{"compound": "InGaP2", "space_group": "P3m1", "system": "-1% uniaxial strain along [0001]", "method": "HSE06@PBE", "calculated smallest valence-to-conduction band gap at the same k-point [eV]": 1.435, "experimental value": "unstrained Ga0.5In0.5P (alloy, F-43m): band gap 1.9 eV (298 K, direct, random alloy (disordered Ga/In))"}
{"compound": "high cristobalite (SiO2)", "method": "HSE06@PBE", "calculated smallest valence-to-conduction band gap at the same k-point [eV]": 7.183, "experimental value": "SiO2 (P42/mnm): optical gap 8.75 eV (single crystal, 290 K, optical absorption threshold)"}
{"compound": "Sr3ZrTi2O9", "space_group": "P4/mmm", "method": "PBE", "calculated smallest valence-to-conduction band gap at the same k-point [eV]": 2.139}
{"compound": "InAlO3", "space_group": "P63/mmc", "system": "+1% strain applied along the [0001] axis", "method": "GW (G₀W₀@PBEsol)", "calculated smallest valence-to-conduction band gap at the same k-point [eV]": 4.414}
{"compound": "orthorhombic Ba2SiO4", "system": "4 GPa", "method": "PBEsol", "calculated smallest valence-to-conduction band gap at the same k-point [eV]": 4.977}
{"compound": "MgZnAl4O8", "space_group": "F-43m", "system": "+2.25% biaxial strain in the (001) plane", "method": "PBE0@PBE", "calculated smallest valence-to-conduction band gap at the same k-point [eV]": 6.685}
{"compound": "In3GaSe3S", "space_group": "P3m1", "system": "biaxial ε∥ = +1.5%, (0001) plane", "method": "HSE06@PBE", "calculated smallest valence-to-conduction band gap at the same k-point [eV]": 0.791}
{"compound": "SnSi5C6", "space_group": "P3m1", "system": "biaxial ε∥ = -1.5%, (10-10) plane", "method": "HSE06@PBE", "calculated smallest valence-to-conduction band gap at the same k-point [eV]": 3.521}
{"compound": "anatase TiO2", "space_group": "I41/amd", "system": "uniaxial [110] strain of +1%, laterally clamped", "method": "GW (G₀W₀@PBEsol)", "calculated smallest valence-to-conduction band gap at the same k-point [eV]": 3.898, "experimental value": "unstrained TiO2 (anatase, I41/amd): smallest direct gap 3.98 eV (experiment quoted from earlier work)"}
{"compound": "C", "space_group": "Fd-3m", "system": "+5.4% shear strain between [110] and [001]", "method": "GW (G₀W₀@PBE)", "calculated smallest valence-to-conduction band gap at the same k-point [eV]": 6.390, "experimental value": "unstrained C (diamond, Fd-3m): smallest direct gap 7.3 eV"}
{"compound": "MoSn2S3Se3", "space_group": "Cm", "method": "HSE06", "calculated smallest valence-to-conduction band gap at the same k-point [eV]": 0.400}
{"compound": "SnSrTi2O6", "space_group": "P4/mmm", "method": "LAK", "calculated smallest valence-to-conduction band gap at the same k-point [eV]": 2.083}
{"compound": "Sc3GaN4", "space_group": "C2/m", "system": "lattice parameters set to Sc3InN4 values", "method": "HSE03", "calculated smallest valence-to-conduction band gap at the same k-point [eV]": 2.151}
{"compound": "Cd2Mg6S5Se3", "space_group": "P3m1", "system": "biaxial ε∥ = -1.5%, (0001) plane", "method": "PBEsol", "calculated smallest valence-to-conduction band gap at the same k-point [eV]": 1.271}
{"compound": "tetragonal CuI", "system": "-1% strain applied along the [110] axis", "method": "r2SCAN+rVV10", "calculated smallest valence-to-conduction band gap at the same k-point [eV]": 1.989, "experimental value": "unstrained CuI (γ, F-43m): band gap 3.1 eV (direct)"}
{"compound": "Cd2SnMgO4", "space_group": "Pmm2", "method": "PBE0@PBE", "calculated smallest valence-to-conduction band gap at the same k-point [eV]": 3.243}
{"compound": "CsPbCl2Br", "space_group": "P4/mmm", "method": "LDA", "calculated smallest valence-to-conduction band gap at the same k-point [eV]": 1.468, "experimental value": "CsPbCl2Br (alloy, Pnma): band gap 2.88 eV"}
{"compound": "Zn2SeTe", "space_group": "R3m", "system": "biaxial ε∥ = -2%, (0001) plane", "method": "HSE06@PBE", "calculated smallest valence-to-conduction band gap at the same k-point [eV]": 1.246, "experimental value": "unstrained ZnSe0.5Te0.5 (alloy, F-43m): band gap 2.3 eV"}
{"compound": "Li2HCl", "space_group": "P4/mbm", "method": "HSE06@PBE", "calculated smallest valence-to-conduction band gap at the same k-point [eV]": 4.079}
{"compound": "HfSn3O8", "space_group": "C222", "method": "PBEsol", "calculated smallest valence-to-conduction band gap at the same k-point [eV]": 2.487}
{"compound": "Al8Te4Se3S", "space_group": "P3m1", "system": "biaxial ε∥ = -2.4%, (0001) plane", "method": "r2SCAN+D3(BJ)", "calculated smallest valence-to-conduction band gap at the same k-point [eV]": 1.883}
{"compound": "GaAlN2", "space_group": "P3m1", "method": "PBE0", "calculated smallest valence-to-conduction band gap at the same k-point [eV]": 4.942}
{"compound": "CdHg2Te3", "space_group": "C2", "method": "HSE06@PBE", "calculated smallest valence-to-conduction band gap at the same k-point [eV]": 0.980}
{"compound": "rhombohedral K2Sn2O3", "method": "HSE06@PBE", "calculated smallest valence-to-conduction band gap at the same k-point [eV]": 1.889}